Simulation summary

HSE06 hybrid DFT run on tetragonal Ba2InO3F (space group P4/nmm) finished: calculated band gap = 3.62 eV; vs experiment: band gap = 4.28 eV (powder, diffuse reflectance)